Calculated properties

At the PBE level, V_Li⁰ in rhombohedral NbLiO₃ in No. 161 (40-atom cell) shows an average outward breathing displacement of the defect's nearest neighbours of 0.114 Å and a largest displacement of a host atom of 0.152 Å. At the RPBE level, the (001) surface of PbBi in Fm-3m (9.6 Å film) (remark: doubtful) shows a density of states N(E) averaged over approximately E_F ± 0.2 eV of 0.731 states/eV per atom. At the PBE level, the Co₂PdPt(110) surface in No. 47 (4.4 Å film) shows a magnetization M of 1.20 μB/atom. According to PBE, KTiSe2 in R3m has a magnetization M of 0.24 μB/atom. At the LDA level, P substituting for O (next to 3 Ga) in In2GaAlO6 in P-6m2 (4.17% P) (remark: doubtful: the moment doesn't fit the electron count, so bands are partly filled on this k-mesh) shows a net spin magnetization integrated over the cell of 0.875 μB and a highest spin moment of any atom of 0.356 μB. According to PET-OMat-S (machine-learned potential), MnCrTe₂ in No. 123 has an incompressibility of 51 GPa. According to PBE, the (100) surface of rammelsbergite (NiAs₂) in No. 58 (11.7 Å film) has a surface formation energy of 1.18 J/m^2. According to PBEsol, the NaSi₂N₃(110) surface in No. 36 (4.8 Å film) has an electron affinity of 1.44 eV. According to PBEsol, H substituting for O (next to 2 Ti) in BaTiO3 in Amm2 (16.7% H) has a lattice parameter along the a axis of 4.069 Å, a lattice constant b of 5.611 Å, a lattice constant c of 5.611 Å, a mean distance between the dopant and its 2 nearest neighbours of 2.163 Å and a relative variation of the volume per atom of 0.182 %. As measured, AlGaO3 (alloy, R-3c) has a band gap of 6.45 eV (film, XPS energy-loss onset). According to HSE06@PBE, AlGaO₃ in No. 8 has a theoretical bandgap energy of 4.67 eV. At the PBE+D3(BJ) level, Sb substituting for S (site 3 of 4) in NbW3S8 in P-6m2 (1 in 24) (remark: doubtful) shows a density of states N(E) averaged over approximately E_F ± 0.4 eV of 0.306 states/eV per atom. At the HSE06 level, V_Mo⁰ (next to 3 Se and 3 Te) in ordered MoSe₁.₅Te₀.₅ in No. 156 (24-atom cell) shows a highest spin moment of any atom of 0.000 μB. At the WC level, the ZrN(101̄0) surface in No. 194 (8.3 Å film) (remark: doubtful: it includes the strain energy of another functional's geometry) shows a surface formation energy of 2.49 J/m^2. At the PBE level, L10 PdNi (remark: doubtful: it includes the strain energy of another functional's geometry) shows a mixing enthalpy (reference states: Ni and Pd, both in space group Fm3̄m) of 29.07 meV atom⁻¹. According to MACE-MPA-0 (machine-learned potential), V_In⁰ in spinel In₂CdO₄ in No. 227 (28-atom cell, from the pure elements) has an energy of formation of 8.06 eV. According to PBE, the Al₃GaPAs₃(112̄0) surface in No. 160 (6.0 Å film) has a VBM depth below vacuum of 5.37 eV. According to RPBE, the (100) surface of Hf2CSi in Pmn21 (9.6 Å film) has an electron work function of 3.92 eV. At the TPSS level, V_In⁰ in InYO₃ in No. 155 (30-atom cell) shows a net spin magnetization integrated over the cell of 3 μB and a highest spin moment of any atom of 0.449 μB. At the Stillinger-Weber (force field) level, Zn₆HgCdSe₈ in No. 8 shows an incompressibility of 62 GPa. At the PBEsol level, NiCoFe₂ in No. 51 shows a lattice parameter along the a axis of 3.518 Å, a lattice constant b of 3.472 Å, a lattice constant c of 7.039 Å, a ρ_calc of 8.856 g/cm³, an average distance from each atom to its closest neighbor of 2.466 Å and a shortest interatomic contact of 2.462 Å. At the PET-OMat-S (machine-learned potential) level, Ge_C⁰ (site 2 of 2) in ordered Si₁.₅Ge₀.₅C in No. 156 (24-atom cell, from the pure elements) shows an energy of formation of 1.04 eV. At the r2SCAN level, the CsICl₂(101̄0) surface in No. 166 (7.2 Å film) shows a theoretical bandgap energy of 2.51 eV. At the PW91 level, δ-HfN shows a density of states N(E) averaged over approximately E_F ± 0.2 eV of 0.310 states/eV per atom and a Fermi velocity averaged over the Fermi surface of 10.70 10⁵ m/s. At the PBE level, the NiCoAsSb(112̄0) surface in No. 156 (5.6 Å film) shows a density of states N(E) averaged over approximately E_F ± 0.2 eV of 0.647 states/eV per atom. According to LDA, the GeTiO₄(100) surface in No. 65 (12.8 Å film) has a VBM depth below vacuum of 7.90 eV. According to PBEsol, WNbSi₄ in No. 12 (under -3% of biaxial strain in the (001) plane ({101} on the underlying tetragonal axes)) has a density of states N(E) averaged over approximately E_F ± 0.4 eV of 0.254 states/eV per atom. According to PBEsol, the ordered Na₀.₇₅Li₀.₂₅S(112̄0) surface in No. 187 (4.3 Å film) has a surface formation energy of 0.35 J/m^2. According to PET-OMat-S (machine-learned potential), NiIrCoRuSi₈ in No. 25 (remark: doubtful: the cell and its end members may not have kept one structure) has a mixing enthalpy with respect to Pmmm RuCo₂NiSi₈ and Pmmm RuIr₂NiSi₈ of 3.677 meV atom⁻¹. At the PBE level, four-layer hexagonal RuBaO₃ (remark: doubtful) shows a density of states N(E) averaged over approximately E_F ± 0.4 eV of 0.594 states/eV per atom. According to PBEsol, Ga3Al3N4P2 in Cm has an incompressibility of 138 GPa. According to GLLB-SC, the TlCsI₂(101̄0) surface in No. 164 (4.5 Å film) has a theoretical bandgap energy of 5.30 eV. According to RPBE+D3, a neutral N vacancy (site 2 of 8) in GeSi5N8 in Pm (28-atom cell) has a net spin magnetization integrated over the cell of 0.958 μB and a highest spin moment of any atom of 0.157 μB.